Calculated properties

PET-OMat-S (machine-learned potential) gives Al5CoTaTi3 (space group P4mm) a volume per atom of 15 Å³/atom. r2SCAN meta-GGA predicts that Sb2Te2SeS (space group P-1) (remark: doubtful: this method may have relaxed the cell to another structure than the given one) has a volume per atom of 32 Å³/atom. r2SCAN meta-GGA gives HgSe3Zn2 (space group Cc) a volume per atom of 25 Å³/atom. r2SCAN meta-GGA gives ordered Sr0.5Ca0.5Ag3 (space group Pmm2) a volume per atom of 23 Å³/atom. DFT (PBEsol) gives BaGePd (space group P2_13) a volume per atom of 25 Å³/atom. BEEF-vdW predicts that CaLaSr2Te4 (space group P2/m) has a volume per atom of 36 Å³/atom. DFT (PBEsol) predicts that Ga2GeMgN4 (space group I-42m) has a volume per atom of 12 Å³/atom. HSE06 hybrid DFT gives Ga2TiV2 (space group P4/mbm) a volume per atom of 15 Å³/atom. BEEF-vdW gives C2F3Sc4 (space group P-3m1) a volume per atom of 14 Å³/atom. PET-OMat-S (machine-learned potential) gives CSiZr2 (space group Pmn2_1) (remark: doubtful: it relaxed to a cell whose proportions differ from the given one's by over 8%) a volume per atom of 17 Å³/atom. HSE06 hybrid DFT gives AuTa5 (space group Cmmm) a volume per atom of 18 Å³/atom. DFT (PBEsol) predicts that Pb2Sn4S3Se3 (space group P-3m1) has a volume per atom of 26 Å³/atom. DFT (PBEsol) gives Cr2V3W3 (space group Immm) a volume per atom of 14 Å³/atom. PET-MAD-S 1.6 (machine-learned potential) predicts that InPSr (space group P4/nmm) has a volume per atom of 29 Å³/atom. DFT (PBEsol) predicts that Co2GeSiV (space group Cmcm) has a volume per atom of 13 Å³/atom. DFT-LDA predicts that NbRb3Se2Te2 (space group Fmm2) has a volume per atom of 36 Å³/atom. r2SCAN+D3(BJ) predicts that Cl4Sc4Se3Te (space group Fmm2) has a volume per atom of 26 Å³/atom. DFT-LDA gives A15 Nb3Pb (space group Pm-3n) a volume per atom of 18 Å³/atom. Measurements on it find a volume of 18.96 Å³/atom (diffraction). r2SCAN meta-GGA predicts that Au2Ti (space group I4/mmm) has a volume per atom of 17 Å³/atom. Experiment gives Au2Ti (I4/mmm) a volume of 16.74 Å³/atom (diffraction). rev-vdW-DF2 gives Ga2InSeTe2 (space group Cm) a volume per atom of 31 Å³/atom. r2SCAN meta-GGA gives BeHgTe5Zn3 (space group Imm2) a volume per atom of 29 Å³/atom. MACE-MPA-0 (machine-learned potential) predicts that ordered Al0.5Ga0.5P0.5As0.5 (space group I-4m2) has a volume per atom of 18 Å³/atom. DFT (PBEsol) predicts that Nb3MoWAl (space group Cm) has a volume per atom of 17 Å³/atom. PET-OMat-S (machine-learned potential) predicts that ordered Sn0.25Ge0.75Se0.75Te0.25 (space group Amm2) has a volume per atom of 26 Å³/atom.